Benchmark for VRu (P4/mmm)

Volume: calculated: LDA 12.81 Å³/atom; r2SCAN 13.32 Å³/atom; revTPSS 13.18 Å³/atom; rMS-RPBEl 13.39 Å³/atom; PBEsol 13.11 Å³/atom; PET-OMat-S (machine-learned potential) 13.58 Å³/atom; HISS+SOC 13.09 Å³/atom; HSE06 13.09 Å³/atom | experiment: 13.54 Å³/atom (diffraction)
Lattice constant c: calculated: r2SCAN 2.997 Å | experiment: 3.09 Å (tetragonal, about 50 at.% Ru, quenched from 1200 C); 3.126 Å (polycrystal, X-ray diffraction)
Lattice constant a: calculated: r2SCAN 2.981 Å | experiment: 2.944 Å (polycrystal, X-ray diffraction); 2.96 Å (tetragonally distorted CsCl type)